CrNbN2 in P-6m2 / optB88-vdW / volume 9.8 Å^3/atom
trigonal OsVBa₂O₆ in P3̄m1, No. 164 / PBE+U / volume 13.7 Å^3/atom
L12 Co₃Ta in Pm3̄m, No. 221, at 1.5 gigapascals / DFT-PBEsol / volume 11.5 Å^3/atom [measured: Co3Ta (Pm-3m) at ambient pressure: volume 12.36 Å³/atom (diffraction)]
monoclinic NbTaN₂ in Pc, No. 7 / DFT-PBEsol / volume 10.7 Å^3/atom
MgCu2-type Al₂Ca / PBEsol+D3(BJ) / volume 20.0 Å^3/atom [measured: volume 21.49 Å³/atom (diffraction)]
orthorhombic Ni₂PtFe in Cmmm, No. 65 / MACE-MPA-0 (machine-learned potential) / volume 12.7 Å^3/atom
TaWRu3Co3 in P4mm, +1.5% biaxial strain in the (001) plane / revTPSS / volume 13.0 Å^3/atom
NiRu in P4/mmm / DFT (LDA) / volume 11.6 Å^3/atom
trigonal GeSi₄C₄Sn in P3m1, No. 156 / rev-vdW-DF2 / volume 13.4 Å^3/atom
InGa2AlSb4 in R3m, -1.5% biaxial strain in the (0001) plane / DFT (r2SCAN) / volume 29.9 Å^3/atom
Ti2NbVN4 in Pmmm, -1% biaxial strain in the (001) plane / PET-OMAD-S (machine-learned potential) / volume 9.3 Å^3/atom
tetragonal SnCdSb₂ in I4̄2d, No. 122, ε_biax = +1.5% in the (001) plane / PET-MAD-S 1.6 (machine-learned potential) / volume 35.3 Å^3/atom